Computed values

| Compound | Space group | Case | Method | Result | measured |
|---|---|---|---|---|---|
| Nb₂Pb | I4/mmm | - | r2SCAN | softest optical mode frequency at q = 0 (negative if unstable) 136.2 cm-1 | - |
| MgZrNi2 | P4/mmm | - | r2SCAN | softest optical mode frequency at q = 0 (negative if unstable) 140.7 cm-1; basal-plane resistivity due to electron-phonon scattering at 300 K 17.86 micro-ohm cm; phonon-induced electrical resistivity in the c direction at 300 K 18.43 micro-ohm cm; electron-phonon coupling constant λ 0.474; mean free path of electrons at 300 K 5.822 nm | - |
| ScZr₂ZnN | P4/mmm | - | r2SCAN | softest optical mode frequency at q = 0 (negative if unstable) 131.3 cm-1 | - |
| 2H-WS2 | P63/mmc | - | r2SCAN+D3(BJ) | softest optical mode frequency at q = 0 (negative if unstable) 25.98 cm-1; lattice thermal conductivity at 300 K, averaged over x, y and z 128.7 W/(m K); κ_ph(300 K) perpendicular to the c axis 191.3 W/(m K); κ_L along the c axis at 300 K 3.267 W/(m K) | thermal conductivity = 53 W/(m K) (bilayer), thermal conductivity = 124 W/(m K) (in the basal plane, 295 K), thermal conductivity = 2.9 W/(m K) (along c, 295 K, frequency-domain thermoreflectance) |
| HfO₂ | P4₂/nmc | +1.8% [001]/[110] shear strain | PET-MAD-S 1.6 (machine-learned potential) | softest optical mode frequency at q = 0 (negative if unstable) 56.27 cm-1 | - |
| Cd5Hg2S6Se | Imm2 | +2% uniaxial strain along [100], other dimensions held | Stillinger-Weber (force field) | softest optical mode frequency at q = 0 (negative if unstable) 39.87 cm-1 | - |
| Cd₈SeTe₇ | P4̄2m | - | PBEsol | softest optical mode frequency at q = 0 (negative if unstable) 32.13 cm-1 | - |
| LiCd₂GaTe₄ | I4̄2m | pressure: 6 GPa | r2SCAN | softest optical mode frequency at q = 0 (negative if unstable) 26.86 cm-1; average high-frequency dielectric constant 7.123; orientationally averaged refractive index in the long-wavelength limit 2.669 | - |
| Ruddlesden-Popper Ba2SnO4 | I4/mmm | - | optB88-vdW | softest optical mode frequency at q = 0 (negative if unstable) 88.97 cm-1 | - |
| RhPt₂Zn | Cmmm | -4.5% biaxial strain parallel to (001), zero out-of-plane strain | LDA | softest optical mode frequency at q = 0 (negative if unstable) 75.99 cm-1 | - |
| Ca₂SnSb₂ | Immm | - | HSE06 | softest optical mode frequency at q = 0 (negative if unstable) 60.80 cm-1 | - |
| Ti₄SiO | P2/m | - | vdW-DF2 | softest optical mode frequency at q = 0 (negative if unstable) -40.07 cm-1 | - |
| W2GaP | P4mm | on the lattice of W2SiP | PBEsol | softest optical mode frequency at q = 0 (negative if unstable) 145.4 cm-1 | - |
| Pd₃Si | Pm3̄m | - | HSE06 | softest optical mode frequency at q = 0 (negative if unstable) -117.6 cm-1 | - |
| CuF₃ | P6₃22 | -3% biaxial strain parallel to (101̄0), zero out-of-plane strain | PBEsol | softest optical mode frequency at q = 0 (negative if unstable) 164.9 cm-1 | - |
| VZr₂ | P6/mmm | - | PBEsol | softest optical mode frequency at q = 0 (negative if unstable) 20.42 cm-1 | - |
| D022 TaPd₃ | - | ε_biax = +3% in the (001) plane | HSE06 | softest optical mode frequency at q = 0 (negative if unstable) 103.2 cm-1 | - |
| Al₃B₂NAs₄ | R3m | - | r2SCAN | softest optical mode frequency at q = 0 (negative if unstable) 63.72 cm-1 | - |
| CaMnF₆ | R3̄ | uniaxial strain ε = -3% along [0001] | SevenNet-l3i5 (machine-learned potential) | softest optical mode frequency at q = 0 (negative if unstable) 43.31 cm-1 | - |
| BeMg₄S₄Te | R3m | - | PBEsol | softest optical mode frequency at q = 0 (negative if unstable) 24.96 cm-1 | - |
| Nb₂Pd | I4/mcm | ε_biax = -2.4% in the (001) plane | WC | softest optical mode frequency at q = 0 (negative if unstable) 84.28 cm-1 | - |
| Mg₄LaSi₃ | P4/mmm | - | PBEsol | softest optical mode frequency at q = 0 (negative if unstable) 105.8 cm-1; basal-plane resistivity due to electron-phonon scattering at 300 K 35.32 micro-ohm cm; phonon-induced electrical resistivity in the c direction at 300 K 15.80 micro-ohm cm; electron-phonon coupling constant λ 0.224; mean free path of electrons at 300 K 11.08 nm | - |
| Pb5Au2O8 | I4/mmm | - | PBEsol | softest optical mode frequency at q = 0 (negative if unstable) -26.71 cm-1 | - |
| Mg₂PbZnSe₄ | I4̄2m | - | r2SCAN | softest optical mode frequency at q = 0 (negative if unstable) 53.68 cm-1 | - |
| CsCaTlF4 | I4mm | - | PET-MAD-S 1.6 (machine-learned potential) | softest optical mode frequency at q = 0 (negative if unstable) -58.31 cm-1 | - |
| In₂Al₅As₄Bi₃ | R3m | ε = +1.6% along [11̄00], all other strain components zero | r2SCAN | softest optical mode frequency at q = 0 (negative if unstable) 19.06 cm-1 | - |
| Sr₆SiO₈ | Fm3̄m | - | rigid-ion Morse (force field) | softest optical mode frequency at q = 0 (negative if unstable) 80.08 cm-1 | - |
| Cs₃Au₂I | Immm | ε = -3% along [001], all other strain components zero | HSE06 | softest optical mode frequency at q = 0 (negative if unstable) 25.57 cm-1 | - |
| Pb₄CdS₅ | I4 | - | PBEsol | softest optical mode frequency at q = 0 (negative if unstable) 47.51 cm-1 | - |
| RbMgInF₄ | I4mm | - | r2SCAN | softest optical mode frequency at q = 0 (negative if unstable) -64.91 cm-1; average high-frequency dielectric constant 2.842; orientationally averaged refractive index in the long-wavelength limit 1.686; double refraction (n_e − n_o) -0.114 | - |
| LiPtGa | P6₃/mmc | - | HSE06 | softest optical mode frequency at q = 0 (negative if unstable) -65.34 cm-1 | - |
| Ag₂ZnF₄ | I4̄ | - | r2SCAN | softest optical mode frequency at q = 0 (negative if unstable) -25.95 cm-1; average high-frequency dielectric constant 2.267; orientationally averaged refractive index in the long-wavelength limit 1.506 | - |